{"compound": "RuAl2(110) surface", "space_group": "I4/mmm", "system": "17.7 Å thick layer", "method": "PBE", "work function [eV]": 4.3}
{"compound": "VMo3", "space_group": "Cmmm", "system": "(010) surface, 4.4 Å film", "method": "PBEsol", "work function [eV]": 4.6}
{"compound": "rock-salt SnSe", "space_group": "Fm-3m", "system": "(110) surface, 14.9 Å film", "method": "PBEsol", "work function [eV]": 4.1, "experimental value": "SnSe (Pnma): work function 3.9 eV"}
{"compound": "ScCd3(0001) surface", "space_group": "P63/mmc", "system": "12.0 Å thick layer", "method": "r2SCAN", "work function [eV]": 3.9}
{"compound": "AuCuSn8(010) surface", "space_group": "C222", "system": "5.8 Å thick layer", "method": "r2SCAN", "work function [eV]": 3.9}
{"compound": "rutile-type iridium oxide(001) surface", "system": "4.8 Å thick layer", "method": "PBE", "work function [eV]": 4.8}
{"compound": "RhAl3(111) surface", "space_group": "Pm-3m", "system": "17.7 Å thick layer", "method": "PBEsol", "work function [eV]": 4.3}
{"compound": "Ni3Sn2(100) surface", "space_group": "Pnma", "system": "14.1 Å thick layer", "method": "LDA", "work function [eV]": 4.7}
{"compound": "calcium hexaboride(110) surface", "space_group": "Pm-3m", "system": "11.7 Å thick layer", "method": "LDA", "work function [eV]": 5.3, "experimental value": "CaB6 (Pm-3m): work function 2.9 eV (effective Richardson value, thermionic emission)"}
{"compound": "hcp platinum(11-20) surface", "space_group": "P63/mmc", "system": "9.7 Å thick layer", "method": "RPBE", "work function [eV]": 4.9, "experimental value": "Pt (Fm-3m): work function 5.65 eV (photoelectric effect and contact potential difference)"}
{"compound": "HfTa2C3(10-10) surface", "space_group": "P-3m1", "system": "8.3 Å thick layer", "method": "revPBE", "work function [eV]": 4.0}
{"compound": "Sc2V(11-20) surface", "space_group": "P-6m2", "system": "11.7 Å thick layer", "method": "PBE", "work function [eV]": 3.0}